Calculations on the V<sub>2</sub>Ti<sub>2</sub>HfN<sub>5</sub> (110) surface (I4/mmm) (4.2 Å thick film) with DFT-LDA yield a D(E) averaged from about 0.2 eV below to about 0.2 eV above E<sub>F</sub> of 0.716 states/eV per atom.
Calculations on a sheet of ordered MoSe<sub>1.5</sub>Te<sub>0.5</sub> (C2/m) (layer count 1) with HISS+SOC (remark: doubtful) yield an IP of 5.8 eV.
With GGA-PBEsol, we obtain for a substitutional Au impurity at the Rh site (site 1 of 4) in Pt<sub>3</sub>Rh<sub>8</sub> (C2/m) (1 out of 24) a D(E) averaged from about 0.4 eV below to about 0.4 eV above E<sub>F</sub> of 1.500 states/eV per atom.
With r²SCAN, we obtain for the Al<sub>2</sub>CuRu<sub>3</sub> (11-20) surface (P-3m1) (6.3 Å thick film) an average nearest-neighbor distance ⟨d<sub>NN</sub>⟩ of 2.512 Å, a slab thickness between the outermost nuclei of 4.250 Å and a smallest interatomic separation of 2.440 Å.
Calculations on Zn substituting for Al in YPt2Al3 (P-3m1) (1 in 27) with HSE (remark: doubtful: it includes the strain energy of another functional's geometry) yield a substitution energy of 0.5 eV.
Calculations on a (100) film of CuPtZr<sub>4</sub> (thickness ~10 Å, Ti replacing the outermost Zr atoms) with r²SCAN yield a work function Φ of 3.6 eV.
Calculations on Te substituting for Cl in CdBiS2Cl (C2/m) (1 in 6) with HSE yield a cell length a of 13.01 Å, a b-axis length of 3.987 Å, a lattice constant c of 9.712 Å, an average of the 2 shortest interatomic distances from the doping site of 2.912 Å and a ΔV/V (per-atom volumes) of 2.343 %.
Calculations on a neutral O vacancy (next to 4 Mg and 2 V) in Mg3VO4 (P2/c) (32-atom cell) with PBEsol+DMFT yield a long-time d-shell moment in the paramagnet (maximum over sites) of 2.945 Bohr magnetons and a largest unscreened (instantaneous) d-shell local moment of 3.051 Bohr magnetons.
With HISS, we obtain for SnC<sub>7</sub> (P-43m) a theoretical band gap E<sub>g</sub> of 3.0 eV.
With GGA-PBEsol, we obtain for the NiCrSrP<sub>2</sub> (100) surface (I-4m2) (11.4 Å thick film) a total magnetic moment per atom of 0.3 μB per atom.
With r²SCAN, we obtain for Li5PbNb2O8 (P2) (far pair) (remark: doubtful: the cell, or its vacuum, may be too small for this result) an E(pair) − E(isolated defects) of -0.532 eV.
Calculations on SnMnCs<sub>2</sub>Te<sub>4</sub> (Fddd) with GGA-PBEsol yield a cell length a of 6.611 Å, a b-axis length of 15.08 Å, a lattice constant c of 25.35 Å, a ρ of 4.993 g/cm^3, an average nearest-neighbor distance ⟨d<sub>NN</sub>⟩ of 3.015 Å and a smallest interatomic separation of 2.726 Å. Experimentally, it has a = 6.819, b = 15.063, c = 25.967 Å (diffraction, on the paper's own axes).
Calculations on a (001) film of Ir<sub>2</sub>O<sub>2</sub>F<sub>3</sub> (~11 Å thick, indexed on the ordered crystal's axes) with HSE (remark: doubtful: the cells may be in different spin or electronic states, so their differences needn't come from the stated change) yield a D(E) averaged from about 0.2 eV below to about 0.2 eV above E<sub>F</sub> of 0.258 states/eV per atom.
Calculations on a substitutional Ru impurity at the Ir site (11-fold site) in Ir<sub>3</sub>Ta<sub>2</sub>Mg<sub>2</sub> (R-3m) (1 out of 12) with HSE yield a substitution energy of 0.8 eV.
With GGA-PBEsol, we obtain for Zr<sub>4</sub>ScSe<sub>8</sub> (R-3m) a D(E) averaged from about 0.4 eV below to about 0.4 eV above E<sub>F</sub> of 0.404 states/eV per atom.
With GGA-PBEsol, we obtain for a substitutional Fe impurity at the Al site in β1-AlCu<sub>3</sub> (Fm-3m) (1 out of 8) a D(E) averaged from about 0.4 eV below to about 0.4 eV above E<sub>F</sub> of 0.351 states/eV per atom, a spin polarization near the Fermi level of -22.99 %, a net magnetic moment of the simulation cell (spin only) of 2.553 Bohr magnetons and a largest local magnetic moment (spin contribution) of 2.646 Bohr magnetons.
Calculations on Sr4MgIn3 (R-3m) with mBEEF (remark: doubtful: it includes the strain energy of another functional's geometry) yield a ΔH<sub>f</sub> of -0.4 eV atom⁻¹.
With r²SCAN, we obtain for a neutral Nb vacancy in Ba2FeNbO6 (Fm-3m) (40-atom cell, from the pure elements) (remark: not the ground state; doubtful) an E<sub>f</sub> of 11.8 eV.
With r²SCAN, we obtain for a substitutional Bi impurity at the As site (next to 1 Al and 3 Ga) in ordered Ga<sub>0.625</sub>Al<sub>0.375</sub>As (P-4m2) (1 out of 32) a cell length a of 8.052 Å, a lattice constant c of 5.689 Å, an average of the 4 shortest interatomic distances from the doping site of 2.648 Å and a ΔV/V (per-atom volumes) of 1.079 %.
Calculations on Al<sub>2</sub>Ba<sub>3</sub>GeSi (Imm2) with DFT-LDA (remark: doubtful: it includes the strain energy of another functional's geometry) yield a ΔH<sub>f</sub> of -0.5 eV atom⁻¹.
Calculations on Pb substituting for Al (site 9 of 9) in PtAgCuAl9 (P4mm) (1 in 36) with GGA-PBEsol yield a D(E) averaged from about 0.4 eV below to about 0.4 eV above E<sub>F</sub> of 0.312 states/eV per atom.
With rev-vdW-DF2, we obtain for a (001) film of Se (about 11 Å thick) a D(E) averaged from about 0.2 eV below to about 0.2 eV above E<sub>F</sub> of 0.359 states/eV per atom.
Calculations on Ga<sub>4</sub>Mn<sub>2</sub>Sc (I4/mmm) with GGA-PBEsol yield an average volume per atom of 15 Å3/atom.
Calculations on the IrBaAs<sub>2</sub> (100) surface (Cmcm) (11.5 Å thick film) with HSE yield a work function Φ of 3.4 eV.
Calculations on a neutral Ru-on-Ge antisite in Ru4Zn2GaGe (P4/mmm) (32-atom cell, from the pure elements) with SevenNet-0 (machine-learned potential) yield an E<sub>f</sub> of 1.6 eV.
With rVV10, we obtain for N substituting for Se (next to 1 Pt and 2 Sn) in VSn2PtSe8 (P2/m) (1 in 16) a D(E) averaged from about 0.4 eV below to about 0.4 eV above E<sub>F</sub> of 0.396 states/eV per atom, a spin polarization near the Fermi level of 33.42 %, a net magnetic moment of the simulation cell (spin only) of 1.451 Bohr magnetons and a largest local magnetic moment (spin contribution) of 1.119 Bohr magnetons.
With r²SCAN, we obtain for Ag substituting for Ir in Ca2RuIrSn4 (Amm2) (1 in 4) a substitution energy of 1.1 eV.
With r²SCAN, we obtain for a (11-20) film of AgPt<sub>2</sub> (around 12 Å thick, {110} surface in the parent cubic setting) a work function Φ of 4.9 eV.
With HSE, we obtain for Ge<sub>6</sub>Si<sub>3</sub>C (I-4m2) a D(E) averaged from about 0.4 eV below to about 0.4 eV above E<sub>F</sub> of 0.018 states/eV per atom.
Calculations on a substitutional In impurity at the Si site in Rh<sub>3</sub>Zr<sub>2</sub>Si (R-3m) (1 out of 4) with r²SCAN yield a cell length a of 5.350 Å, a lattice constant c of 11.85 Å, an average of the 6 shortest interatomic distances from the doping site of 2.647 Å and a ΔV/V (per-atom volumes) of 2.766 %.
Calculations on AgSc<sub>3</sub>Mg<sub>2</sub> (P4/mmm) with OFR2 yield a D(E) averaged from about 0.4 eV below to about 0.4 eV above E<sub>F</sub> of 1.007 states/eV per atom.
Calculations on a neutral N interstitial in VNCl4 (P-1) (36-atom cell) with DD-r²SCANH yield a theoretical largest E<sub>g</sub> near the Fermi energy of 3.230 eV, a theoretical E<sub>gap</sub> (HOMO-LUMO) of 3.230 eV, a net magnetic moment of the simulation cell (spin only) of 3 Bohr magnetons and a largest local magnetic moment (spin contribution) of 1.728 Bohr magnetons.